Calculated properties

* orthorhombic tridymite (O2Si) [C2221, No. 20], (110) face, 4.4-Å-thick slab: HSEsol conduction band minimum below the vacuum level 2.44 eV [measured: O2Si (amorphous): electron affinity 0.9 eV (298 K)]
* orthorhombic As3Ga2In(100) slab [Imm2, No. 44], 8.1-Å-thick slab: GGA-PBE conduction band minimum below the vacuum level 3.88 eV
* GeTe [P63/mmc], (10-10) surface, 18.4 Å film: GGA-PBEsol E_surf 0.35 J/m^2
* trigonal AlBN2 [P3m1, No. 156], Ge substitutional on B, 1-in-9 doping, with -1% equibiaxial strain parallel to (0001): GGA-PBEsol substitution energy E_sub 3.31 eV
* Cl2Cu2P2W, neutral P vacancy defect in a sheet, 28-atom host supercell: PBEsol0 calculated widest band gap in the vicinity of the Fermi level 1.753 eV, calculated HOMO-LUMO energy gap ΔE_HL 1.753 eV, total spin moment m_s of the cell 1 μB, largest atomic spin magnetic moment 0.371 μB
* trigonal Al8InPb3 [P-3m1, No. 164]: GGA-PBE D_calc 5.898 g/cm3, avg. NN distance r_NN 2.943 Å, a-axis lattice constant 6.471 Å, c lattice constant 7.393 Å, mean bond length at the In site for 12-fold coordination 3.210 Å, mean bond length at the Pb site for 12-fold coordination 3.250 Å
* Y2ScAlN4 [R3m], (11-20) surface, 4.9 Å film: GGA-PBEsol avg. NN distance r_NN 2.101 Å, film thickness t from the outermost nuclear positions 3.412 Å, closest atom–atom distance 1.869 Å
* orthorhombic Al3As2P [Cmc21, No. 36]: GGA-PBE calculated energy band gap 1.82 eV
* TaSnSe2S2 [Pm]: PBE+D3(BJ) average interlayer distance d 5.805 Å
* monoclinic NbS3SeW [Cm, No. 8]: DFT-LDA (remark: doubtful) electronic density of states near the Fermi level (within about 0.4 eV) 0.448 states/eV per atom
* InAlO3 [P63/mmc], Mg substituting for Al, 1 in 6: GGA-PBE a-axis lattice constant 3.307 Å, c lattice constant 12.11 Å, ⟨d⟩ from the doped site to its 5 NNs 2.061 Å, per-atom volume change ΔV/V_0 2.059 %
* monoclinic Se8TiWZr2 [C2/m, No. 12]: DFT-LDA electronic density of states near the Fermi level (within about 0.4 eV) 0.460 states/eV per atom
* trigonal C3Ge2Si4Sn [P3m1, No. 156], neutral C vacancy defect (site 2 of 3), 30-atom cell, μ_i = μ_i(pure element): GGA-PBE E_f -0.04 eV
* orthorhombic ordered W0.5Mo0.5Si2 [Cmmm, No. 65], neutral Si vacancy defect (next to 3 Mo, 5 Si and 2 W), 48-atom cell, μ_i = μ_i(pure element): GGA-PBEsol (remark: doubtful: it includes the strain energy of another functional's geometry) E_f 2.91 eV
* 3R-TaS2 [R3m], sheet, 2 layers: PBE+D3(BJ) work function φ 5.95 eV [measured: TaS2 (P63/mmc): work function 5.6 eV]
* monoclinic Ca2InN [P21/m, No. 11], S substitutional on N, site fraction 1/8: GGA-PBE electronic density of states near the Fermi level (within about 0.4 eV) 0.257 states/eV per atom
* cubic AlN [F-43m, No. 216], S substitutional on N, site fraction 1/27: r²SCAN (remark: doubtful) total spin moment m_s of the cell 0.388 μB, largest atomic spin magnetic moment 0.002 μB
* InGaMgO4 [R3m], neutral In-on-Ga antisite, 28-atom cell, from the pure elements: AM05 (remark: doubtful: it includes the strain energy of another functional's geometry) E_f 1.05 eV
* tetragonal ordered KMgSb0.25As0.75 [I4mm, No. 107]: GGA-PBEsol formation enthalpy -0.65 eV/atom
* monoclinic MgPb(001) slab [C2/m, No. 12], 10.7-Å-thick slab: EAM (force field) E_surf 0.54 J/m^2
* tetragonal CuFeSe2 [P-42m, No. 111], neutral Fe antisite on the Cu site (10-fold site), 32-atom host supercell: GGA-PBEsol mean outward relaxation of the nearest neighbours around the defect -0.012 Å, largest host-atom relaxation distance 0.082 Å
* rhombohedral ordered AlP0.2As0.8 [R3m, No. 160], Ge substitutional on P, site fraction 1/4: RPBE (remark: doubtful) total spin moment m_s of the cell 0.496 μB, largest atomic spin magnetic moment 0.098 μB
* rocksalt CsF(110) slab [Fm-3m, No. 225], 4.3-Å-thick slab: HSE calculated energy band gap 5.78 eV [measured: bulk CsF (NaCl structure, Fm-3m): band gap 9.8 eV]
* SnGe2Si5 [Amm2]: r2SCAN+rVV10 (remark: doubtful: it includes the strain energy of another functional's geometry) formation enthalpy 0.08 eV/atom
* rhombohedral ordered Mg0.2Zn0.8Te(11-20) slab [R3m, No. 160], 6.5-Å-thick slab: WC (remark: doubtful: it includes the strain energy of another functional's geometry) E_surf 0.38 J/m^2
* trigonal BaO9SnSr2Ti2 [P3m1, No. 156], neutral Ti vacancy defect (site 2 of 2), 30-atom host supercell: GGA-PBE total spin moment m_s of the cell 3.999 μB, largest atomic spin magnetic moment 0.546 μB
* ZrNb [P21/m], (001) surface, 5.7 Å film: GGA-PBEsol avg. NN distance r_NN 2.730 Å, film thickness t from the outermost nuclear positions 3.922 Å, closest atom–atom distance 2.715 Å
* rocksalt SnTe(001) slab, 9.6-Å-thick slab: DFT-LDA E_surf 0.34 J/m^2
* hexagonal N3TaVW [P-6, No. 174]: optB88-vdW formation enthalpy -1.11 eV/atom
* monoclinic ordered GeS0.5Se0.5 [P21/m, No. 11], two-dimensional (2D) nanosheet, 2L: HSE06@PBE E_vac − E_VBM 4.99 eV [measured: GeS0.5Se0.5 (alloy, Pnma): ionisation energy 5.6 eV (XPS)]
* NiZr, (001) slab, ≈8 Å thick, Ni → Pt substitution at the outermost Ni sites: r²SCAN electronic density of states near the Fermi level (within about 0.2 eV) 0.824 states/eV per atom
* monoclinic ordered Al0.25In0.5Ga0.25N [Cm, No. 8]: PET-OMAD-S (machine-learned potential) mixing energy relative to In3GaN4 and Al3GaN4 in the Pm structure 39.02 meV per atom